First-principles data

With PET-MAD-S 1.6 (machine-learned potential), we obtain for GaSc₃P₄ in #8 a Voigt–Reuss–Hill shear modulus of 14.98 GPa, a modulus of elasticity (Hill average) of 42.01 GPa, a Poisson's ratio (Hill) of 0.403, a polycrystalline P-wave velocity of 5.757 km s⁻¹, an aggregate shear-wave velocity VS of 2.325 km s⁻¹ and a Debye temperature from elastic constants of 269.5 K.
With PBE, we obtain for CrVO₄ (chromium(III) vanadate) in #113 (under biaxial strain of -2.4% in the (100) plane) a unit-cell parameter c of 5.612 Å, a ρ_calc of 4.747 g/cm³, a ⟨dNN⟩ of 1.877 Å, a shortest Cr–neighbor distance in the first coordination shell of 1.918 Å, a longest center-to-vertex distance in the Cr coordination polyhedron of 1.938 Å and a strain perpendicular to the (100) plane of 2.864 %.
Calculations on Ti3C2F in P-4m2 (+2.25% shear strain between [100] and [001]) with PBE yield a density of states N(E) averaged over approximately EF ± 0.2 eV of 0.824 states/eV per atom, an elastic strain energy of 0.735 meV per atom and a tangential stress of 0.870 GPa.
With LDA, we obtain for B2 GdAg a ΔEf of -0.3 eV atom⁻¹.
Calculations on AuCdP₃ in #12 (under biaxial strain of -2% in the (010) plane) with PBEsol yield an a-axis lattice constant of 6.147 Å, a cell length b of 14.98 Å, a unit-cell parameter c of 4.750 Å, a ρ_calc of 6.923 g/cm³, a ⟨dNN⟩ of 2.310 Å and a shortest P–neighbor distance in the first coordination shell of 2.194 Å.
With PBE, we obtain for TaW in Cmmm a mean atomic volume of 17 Å³/atom.
With rev-vdW-DF2, we obtain for AlBNP in #156 a density of states N(E) averaged over approximately EF ± 0.2 eV of 0.134 states/eV per atom.
With PBE, we obtain for Cu₂SeTe in #187 (uniaxial [0001] strain of -1.6%) a density of states N(E) averaged over approximately EF ± 0.2 eV of 0.582 states/eV per atom and a Fermi-surface average of vF of 6.485 10⁵ m/s.
With PBEsol, we obtain for CrHfSb₂ in #164 (remark: not the ground state) a mean atomic volume of 22 Å³/atom.
Calculations on hexagonal La2O3 in P-3m1 (+1.5% biaxial strain in the (0001) plane) with r²SCAN (remark: without LO-TO splitting) yield a highest phonon wavenumber at q = 0 (without LO–TO splitting) of 438 1/cm. When unstrained La2O3 (P-3m1) is measured, the highest zone-centre phonon is 408 cm⁻¹ (single crystal, Raman spectroscopy).
Calculations on AlB₇N₈ in #8 (under biaxial strain of +1% in the (001) plane) with PBE yield an a-axis lattice constant of 11.65 Å, a cell length b of 2.655 Å, a unit-cell parameter c of 8.766 Å, a ρ_calc of 3.375 g/cm³, a ⟨dNN⟩ of 1.582 Å and a shortest Al–neighbor distance in the first coordination shell of 1.781 Å.
With PBE, we obtain for PtPdSi2 in Cc (+3% biaxial strain in the (010) plane) a longest center-to-vertex distance in the Si coordination polyhedron of 2.991 Å and a strain perpendicular to the (010) plane of -2.710 %.
With PBE+U, we obtain for Gd₂Sn₂O₇ (gadolinium stannate) in #227 an a-axis lattice constant of 10.59 Å. Measurements on it find a = 10.46 Å (pyrochlore).
Calculations on forsterite (dimagnesium silicate) (uniaxial [100] strain of +0.75%) with PET-MAD-S 1.6 (machine-learned potential) yield a mean atomic volume of 10 Å³/atom. Measurements on unstrained Mg2SiO4 (Pnma) find a volume of 10.37 Å³/atom (295 K, diffraction).
Calculations on hexagonal Rb3Sb in P63/mmc (+2.4% biaxial strain in the (0001) plane) with CHGNet 0.3.0 (machine-learned potential) yield a mean atomic volume of 52 Å³/atom.
With PBEsol, we obtain for Ti₄CN₃ in #65 a density of states N(E) averaged over approximately EF ± 0.2 eV of 0.357 states/eV per atom.
With PW91, we obtain for Al₃Ta₃C₅ in #194 (remark: doubtful: it includes the strain energy of another functional's geometry) a ΔEf of -0.4 eV atom⁻¹.
With r²SCAN, we obtain for rutile germanium(IV) oxide in #136 a ρ_calc of 6.223 g/cm³, a ⟨dNN⟩ of 1.877 Å, an a-axis lattice constant of 4.410 Å, a unit-cell parameter c of 2.870 Å and a mean Ge-site bond distance (CN = 6) of 1.888 Å. As measured, GeO2 (P42/mnm) has a density of 6.239 g/cm³ (tetragonal, 298 K) and a = 4.396 Å (298 K, X-ray powder diffraction).
With PW91, we obtain for 4H-germanium (under biaxial strain of +2% in the (0001) plane) (remark: doubtful) an elastic strain energy of 7.813 meV per atom.
With vdW-DF-cx, we obtain for WMoSe4 in P-6m2 (+3% biaxial strain in the (0001) plane) an elastic strain energy of 23.65 meV per atom and an average in-plane stress (tensile positive) of 5.801 GPa.
With r²SCAN+D3(BJ), we obtain for W₃NbSe₈ in #25 (uniaxial [100] strain of -1%) a longest center-to-vertex distance in the Se coordination polyhedron of 2.589 Å and an average strain perpendicular to the loading direction of 0.189 %.
Calculations on PbHfSr₂O₆ in #83 with MACE-MPA-0+D3(BJ) (machine-learned potential) yield a ΔEf of -2.8 eV atom⁻¹.
With HSEsol, we obtain for YSc2GaN4 in I-4m2 a calculated lowest direct bandgap of 1.651 eV.
With r²SCAN, we obtain for BaH₂ (barium dihydride) in #225 a calculated lowest direct bandgap of 2.387 eV.
Calculations on Al₂LuLaO₆ in #155 with HSE06 yield a calculated E_gap of 6.7 eV.
Calculations on CdPbSSe in #160 (under biaxial strain of +1.5% in the (0001) plane) with r²SCAN+rVV10 yield a strain perpendicular to the (0001) plane of -0.999 %.
Calculations on Ta2V3CN4 in Cm with PET-MAD-S 1.6 (machine-learned potential) yield a lowest Γ-point phonon frequency excluding acoustic modes (imaginary reported as negative) of 146.3 1/cm.
With PBEsol, we obtain for Na2Mg2CS in P4mm (+1.5% biaxial strain in the (001) plane, other dimensions held) an effective mass of electrons of 0.16 mₑ.
Calculations on Al₄Sr in #139 with PBE yield an a-axis lattice constant of 4.456 Å, a unit-cell parameter c of 11.26 Å, a ρ_calc of 2.904 g/cm³, a ⟨dNN⟩ of 2.805 Å, a shortest Al–neighbor distance in the first coordination shell of 2.617 Å and a longest center-to-vertex distance in the Al coordination polyhedron of 2.690 Å. Measurements on it find a = 4.459 Å and a density of 2.948 g/cm³ (X-ray density).
With MACE-MPA-0 (machine-learned potential), we obtain for CuLi₂RbO₂ in #107 (remark: doubtful: it relaxed to a cell whose proportions differ from the given one's by over 8%) a lowest Γ-point phonon frequency excluding acoustic modes (imaginary reported as negative) of 27.67 1/cm.
Calculations on ZrPbO₂Se in #123 (at 7.5 gigapascals) with PBEsol yield a direction-averaged hole mass mh (harmonic mean) of 0.157 mₑ.
Calculations on rock-salt potassium iodide (uniaxial [110] strain of -0.5%) with PET-MAD-S 1.6 (machine-learned potential) yield a mean atomic volume of 44 Å³/atom. Measurements on unstrained KI (Fm-3m) find a volume of 44.09 Å³/atom (diffraction).